First-principles data

1. MoNbN2 (space group P4/mmm): LAK theoretical energy band gap 0.00 eV
2. Fe2CoNiB2 (space group #42): r2SCAN magnetic moment 0.99 Bohr magnetons per atom
3. PbGe2Si3N8 (space group #6): PBEsol bulk modulus B 141 GPa
4. TaReSe3Te (space group #156), pressure: 6 GPa: PBE+D3(BJ) dilatation ΔV/V -9.973 %
5. ilmenite-type magnesium metagermanate (space group #148): PBE+D3(BJ) volume 10.1 Å^3/atom [experiment: volume = 9.67 Å³/atom (diffraction)]
6. Hf2ZrO6 (space group Immm), at 6 GPa: PBEsol volume 10.4 Å^3/atom
7. Ni2In3V3O14 (space group P31m): PBE+U unit-cell parameter a 8.349 Å, unit-cell parameter c 5.345 Å
8. Na2KAlF6 (space group Fm-3m): PET-MAD-S 1.6 (machine-learned potential) formation energy from the elements -3.25 eV/atom
9. In4Al2P3Sb3 (space group #8), cell parameters taken from In4Al2P3As3: r2SCAN theoretical energy band gap 0.75 eV
10. RbAgO (space group I4/mmm), on the lattice of CsAgO: HSE06@PBE theoretical energy band gap 2.83 eV
11. CaAl2Si2-type BaCd2As2: PBEsol volume 26.7 Å^3/atom
12. Ga4Se3S (space group P3m1): optB86b-vdW electron band mass 0.12 mₑ
13. Co6PtNi (space group #187), uniaxial strain ∥ [11-20]: +1%: BLYP theoretical energy band gap 0.00 eV
14. InAlAsSb (space group Pmm2): SCAN theoretical Eg (direct) 0.195 eV
15. Ti4MoN5 (space group #166): PBE volume 9.8 Å^3/atom
16. zinc-blende HfC (space group F-43m): GW (G0W0 from PBE) (remark: doubtful: the step to a band edge, which was taken from another method's bands, may not hold here) theoretical energy band gap 0.60 eV
17. tetragonal perovskite strontium hafnium oxide: PBE0@PBE theoretical energy band gap 6.56 eV [experiment: SrHfO3 (cubic perovskite, Pm-3m): band gap = 6.1 eV]
18. HfVS4 (space group #12), alternating spin-up and spin-down (110) planes: PBE+D3(BJ) volume 18.8 Å^3/atom
19. BiSb3SeTe5 (space group #8), under biaxial strain of +2.4% in the (100) plane: HSE06@PBE theoretical energy band gap 0.00 eV
20. TiSiC2 (space group #186), uniaxial strain ∥ [0001]: -1.5%: GW (G0W0 from PBE) theoretical Eg (direct) 1.749 eV
21. Ru2Cu (space group #225): PBE formation energy from the elements 1.10 eV/atom
22. wurtzite indium mononitride (space group #186): PBEsol polycrystalline shear modulus in the Voigt-Reuss-Hill approximation 53.17 GPa, VRH Young's modulus 141.1 GPa, elastic stiffness constant C11 213.6 GPa, elastic stiffness constant C12 108.2 GPa, elastic stiffness constant C13 88.87 GPa, elastic stiffness constant C33 222.2 GPa [experiment: C12 = 104 GPa (298 K); InN (P63mc): C11 = 225 GPa (film, grazing-incidence inelastic x-ray scattering), C13 = 108 GPa (film, grazing-incidence inelastic x-ray scattering), C33 = 265 GPa (film, grazing-incidence inelastic x-ray scattering)]
23. HfZrTiN3 (space group #156), under biaxial strain of +0.8% in the (0001) plane: MACE-MPA-0 (machine-learned potential) volume 11.3 Å^3/atom
24. Mg3CdZn2Te6 (space group #156): MACE-MPA-0+D3(BJ) (machine-learned potential) (remark: without LO-TO splitting) highest optical phonon frequency at Γ 271 cm-1